B<sub>2</sub>NP (Amm2), at a pressure of 1 GPa | GFN1-xTB (tight binding) | calculated electronic band gap: 0.71 eV
YSc<sub>4</sub>InN<sub>6</sub> (Cm) | r²SCAN+rVV10 | formation energy from the elements: -1.84 eV per atom
ordered Sc<sub>0.5</sub>Al<sub>0.5</sub>N (P4/mmm) | PET-OMAD-S (machine-learned potential) | formation energy from the elements: -1.57 eV per atom
HfTa<sub>2</sub>Nb<sub>3</sub>C<sub>6</sub> (Cm) | DFT-PBEsol | a-axis length: 16.42 Å | cell length b: 3.160 Å | unit-cell edge length c: 5.476 Å | density: 11.04 g cm⁻³ | average distance from each atom to its closest neighbor: 2.222 Å | lattice angle β of the conventional cell: 109.4 deg
8H-ZnS | SevenNet-l3i5 (machine-learned potential) | cell volume per atom: 20.2 A^3/atom; vs experimental value: volume 19.71 Å³/atom (8-layer polytype, diffraction)
TaNbO<sub>5</sub> (Pmn2<sub>1</sub>), +1% strain applied along the [001] axis | PET-MAD-S 1.6 (machine-learned potential) | E(ε) − E(0): 0.953 meV per atom | stress along the uniaxial loading direction (positive for tension): 2.137 GPa
ZrSe<sub>2</sub>, free-standing 2D crystal, using the TiSe<sub>2</sub> cell parameters | DFT-PBE (remark: doubtful) | WF: 5.26 eV
Ca<sub>2</sub>MnGe<sub>3</sub> (Pnnm) | DFT-PBE | net spin moment: 0.00 μ_B/atom
Sn<sub>4</sub>PbSi<sub>3</sub> (Pmm2) | DFT-PBE | formation energy from the elements: 0.20 eV per atom
rutile GeO<sub>2</sub> (P4<sub>2</sub>/mnm) | DFT-PBEsol | lowest Γ-point phonon frequency excluding acoustic modes (imaginary reported as negative): 151.2 cm⁻¹ | orientationally averaged electronic relative permittivity ε<sub>r</sub>,∞: 4.409 | orientationally averaged refractive index in the long-wavelength limit: 2.100; vs experimental value: electronic permittivity 4.1 (in the basal plane), refractive index 2.05 (tetragonal, rutile)
ordered InAs<sub>0.5</sub>Sb<sub>0.5</sub> (P-4m2) | PBE+D3(BJ) (remark: without LO-TO splitting) | highest phonon wavenumber at q = 0 (without LO–TO splitting): 198 cm⁻¹
trigonal Se, (0001)-plane biaxial strain: -1.6% | PBE+D3(BJ) | calculated electronic band gap: 0.30 eV; vs experimental value: unstrained Se (trigonal, P3121): band gap 1.87 eV
SiO<sub>2</sub> (P6<sub>3</sub>22), (0001)-plane biaxial strain: +2.4% | DFT-PBE | a-axis length: 5.234 Å | unit-cell edge length c: 8.587 Å | density: 1.959 g cm⁻³ | average distance from each atom to its closest neighbor: 1.620 Å | smallest first-neighbour distance of oxygen: 1.616 Å | first-shell O bond distance (max.): 1.624 Å; vs experimental value: unstrained SiO2 (α-tridymite): density 2.27 g/cm³ (298 K); unstrained SiO2 (β-tridymite (intermediate), P6322): a = 5.01 Å
brannerite-type ZnV<sub>2</sub>O<sub>6</sub> (C2/m), -3.6% strain applied along the [010] axis | DFT-PBEsol | calculated direct band gap: 2.360 eV; vs experimental value: unstrained ZnV2O6 (C2/m): smallest direct gap 2.6 eV (powder, diffuse reflectance)
Ni<sub>3</sub>SeO<sub>6</sub> (R3) | DFT-PBEsol (remark: not the ground state) | elastic stiffness constant C<sub>44</sub>: 77.30 GPa | largest on-site spin moment: 1.540 μB | ν<sub>H</sub>: 0.316 | polycrystalline longitudinal elastic wave velocity v<sub>l</sub>: 7.056 km/s | shear sound speed (polycrystalline): 3.660 km/s | elastic Debye temperature θ<sub>D</sub>: 574.2 K
In<sub>2</sub>Sb<sub>2</sub>AlP<sub>5</sub> (Cm) | SevenNet-l3i5 (machine-learned potential) (remark: doubtful: it relaxed to a cell whose proportions differ from the given one's by over 8%) | formation energy from the elements: -0.06 eV per atom